Volume: theory against experiment

In2Sb2C4N2H16S7 (C2/c): calculated: r2SCAN+rVV10 14.21 Å³/atom | measured: 14.63 Å³/atom (296 K, diffraction)
C19H17NO3 (P-1): calculated: r2SCAN+rVV10 9.13 Å³/atom | measured: 9.63 Å³/atom (296 K, diffraction)
BaSnS2 (P21/c): calculated: HSE06 hybrid DFT 29.64 Å³/atom; r2SCAN meta-GGA 29.66 Å³/atom; PBE0 29.57 Å³/atom; DFT (PBE) 30.4 Å³/atom; DFT-LDA 27.09 Å³/atom | measured: 28.57 Å³/atom (diffraction)
(H3O)F (Pnma): calculated: r2SCAN+rVV10 7.25 Å³/atom; SevenNet-0+D3(BJ) (machine-learned potential) 8.039 Å³/atom; PBE+D3(BJ) 8.25 Å³/atom | measured: 8.03 Å³/atom (diffraction)